Formula, Symmetry, experimental value, Method, V/N [Å^3/atom]
sodium beta-alumina, "P63/mmc, no. 194", volume 10.53 Å³/atom (diffraction), revPBE+D3, 11
BaLa2ZnO5 (barium lanthanum zinc oxide), "I4/mcm, no. 140", volume 15.37 Å³/atom (diffraction), DFT (r2SCAN), 15
β-pyrochlore CsO6Os2, -, -, BLYP, 15
rock salt potassium iodide, -, volume 43.78 Å³/atom (diffraction), r²SCAN+rVV10, 43